First-principles data

Within HSE06, the (102) face of monoclinic Sn₄Se₃S (No. 6) (Se-terminated, with Se and 2 Sn beneath, from the bulk band edges) is found to have an electron affinity (EA) of 4.10 eV.
The (110) face of orthorhombic CdHgS₂ (No. 33) (CdS-terminated, with HgS beneath, from the bulk band edges) was studied in HSE06, where its electron affinity (EA) equals 4.96 eV.
The (001) surface of Ni4Nb2O9 (Pbcn) (ending in half a plane of Ni over O, from the bulk band edges) was studied in r2SCAN+U, where its electron affinity (EA) equals 1.93 eV.
In the lab, ZrSe2 (P-3m1) shows an electron affinity of 5.02 eV ((001) face, photoemission threshold minus known band gap). The (0001) surface of ZrSe2 (R-3m) (ending in Se over Zr, from the bulk band edges) was studied in HSE06, where its electron affinity (EA) equals 5.23 eV.
The (110) face of orthorhombic CdHg₂S₃ (No. 36) (HgCdS₂-terminated, with HgCdS₂ beneath, from the bulk band edges) was studied in r2SCAN+rVV10, where its electron affinity (EA) equals 5.36 eV.
Within HSE06, the (120) face of Wadsley–Roth Nb₉O₂₅P (No. 82) (O-terminated, with O, O, O and O beneath, from the bulk band edges) is found to have an electron affinity (EA) of 5.66 eV.
In the lab, CsI (Pm-3m) shows an electron affinity of 0.1 eV. Within HSE06, the (100) face of CsCl-type CsI (No. 221) (terminated by a half-occupied layer of I, with Cs beneath, from the bulk band edges) is found to have an electron affinity (EA) of 2.45 eV.
Within r2SCAN, the (010) face of triclinic PbLi₃KO₄ (No. 2) (K-terminated, with O beneath, from the bulk band edges) is found to have an electron affinity (EA) of 2.41 eV.
Within HSE06, the (110) face of alpha-ZnP₂O₆ (No. 15) (O-terminated, with ZnO beneath, from the bulk band edges) is found to have an electron affinity (EA) of 2.10 eV.
Within r2SCAN, the (101̄0) face of trigonal Mo₂ZnBaO₈ (No. 164) (terminated by O (out of MoO₂), with MoO (out of MoO₂) and 2 O beneath, from the bulk band edges) is found to have an electron affinity (EA) of 4.40 eV.
Within HSE06, the (321) face of B2 CsCl (terminated by a half-occupied layer of CsCl, with CsCl beneath, from the bulk band edges) is found to have an electron affinity (EA) of -0.10 eV.
The (001) surface of Cs3AsSe4 (Pnma) (ending in Cs over Se, 2 Se, As and 2 Cs, from the bulk band edges) was studied in r2SCAN+rVV10, where its electron affinity (EA) equals 3.50 eV.
The (001) surface of Li2TeO3 (C2/c) (ending in Te over O, from the bulk band edges) was studied in HSE06, where its electron affinity (EA) equals 1.44 eV.
The (001) face of triclinic BaPF₇ (No. 2) (terminated by a half-occupied layer of F, with F and F beneath, from the bulk band edges) was studied in HSE06, where its electron affinity (EA) equals 0.81 eV.
Within HSE06, the (10-10) surface of La3CuSnSe7 (P63) (ending in Se over Se and La, from the bulk band edges) is found to have an electron affinity (EA) of 3.70 eV.
The (111) surface of Sc2Zr2O7 (C2/m) (ending in O over O and Sc, from the bulk band edges) was studied in HSE06, where its electron affinity (EA) equals 1.48 eV.
Within HSE06, the (10-12) surface of MgCN2 (P63/mmc) (ending in N over C, from the bulk band edges) is found to have an electron affinity (EA) of 1.72 eV.
The (110) face of cubic CaF₂ (No. 225) (terminated by a half-occupied layer of CaF₂, with CaF₂ beneath, from the bulk band edges) was studied in HSE06, where its electron affinity (EA) equals -0.58 eV.
Within HSE06, the (010) surface of clinopyroxene MgGeO3 (C2/c) (ending in 2 O over Mg, from the bulk band edges) is found to have an electron affinity (EA) of 3.32 eV.
Within r2SCAN+U, the (100) face of monoclinic CoNaCs₂F₆ (No. 12) (Cs-terminated, with F beneath, from the bulk band edges) is found to have an electron affinity (EA) of 3.87 eV.
Within r2SCAN, the (0001) face of rhombohedral InScO₃ (No. 148) (In-terminated, with 3 O beneath, from the bulk band edges) is found to have an electron affinity (EA) of 2.50 eV.
Within r2SCAN, the (110) face of orthorhombic MgSrF₄ (No. 36) (F-terminated, with Sr beneath, from the bulk band edges) is found to have an electron affinity (EA) of 0.11 eV.
The (101̄1) face of hexagonal AgSrAs (No. 194) (terminated by a half-occupied layer of Sr, with Ag beneath, from the bulk band edges) was studied in HSE06, where its electron affinity (EA) equals 2.14 eV.
Within HSE06, the (100) face of tetragonal B₂SeS₂ (No. 109) (terminated by B (out of BS), with S (out of BS) and B₂Se₂S₂ beneath, from the bulk band edges) is found to have an electron affinity (EA) of 3.46 eV.